Computed values

Compound	Symmetry	Functional	Atomic volume [Å^3/atom]	experimental value
ScAgGe	P-62m	r²SCAN	18.4	-
PdRbCsBr4	No. 47	r2SCAN+rVV10	38.4	-
Ba7AsS5	No. 63	r2SCAN+rVV10	34.6	-
K6TeCl4	Cmcm	r2SCAN+rVV10	33.6	-
T2-Al2MgC2	No. 164	r²SCAN	11.4	volume = 11.49 Å³/atom (298 K, diffraction)
RhCr2Ag2S6	No. 12	r²SCAN	20.1	-
TiRaF6	No. 166	r²SCAN	15.1	-
Ta2Ru6B	Fm-3m	r²SCAN	13.7	-
Pa3Tl4SbO12	No. 229	r²SCAN	15.8	-
In9Fe4Sc11	No. 65	r²SCAN	20.4	-
K6ICl5	No. 12	r2SCAN+rVV10	32.4	-
AgNiLa3	No. 12	r²SCAN	27.7	-
Pt6MgB3	No. 8	r²SCAN	13.7	-
C20H20S4Sn	I-4	r2SCAN+rVV10	11.0	volume = 11.41 Å³/atom (100 K, diffraction)
AuYGeTe3	No. 63	r2SCAN+rVV10	28.6	-
Pd2YCa2	No. 127	r²SCAN	24.8	-
Rh2NbTi3	No. 123	r²SCAN	15.5	-
Ti3Te2Se2	C2/m	r²SCAN	22.4	-
NbSe3	P21/m	r2SCAN+rVV10	21.4	-
NaKGe2Br6	No. 15	r2SCAN+rVV10	30.6	-
RhGaO3	No. 148	r²SCAN	10.2	-
BiErK2Te4	No. 10	r2SCAN+rVV10	35.4	-
InPt12Mn3	No. 123	r²SCAN	15.2	-
Ca3Pt3In	Cmcm	r²SCAN	22.9	-
Y12Ru6In	Im-3	r²SCAN	25.3	-
Bi2Ni7MnAs2	No. 139	r²SCAN	15.8	-
hydromagnesite (Mg5(CO3)4(OH)2·4H2O)	-	r2SCAN+rVV10	9.1	volume = 9.33 Å³/atom (diffraction)
Zn9Pd4La11	No. 65	r²SCAN	25.0	-
UCeBaS6	No. 163	r2SCAN+rVV10	29.6	-
AlPdLa	No. 62	r²SCAN	22.0	-
MnMgTeO6	No. 163	r2SCAN+U	10.8	-
PdRbAsS4	No. 140	r2SCAN+rVV10	29.0	-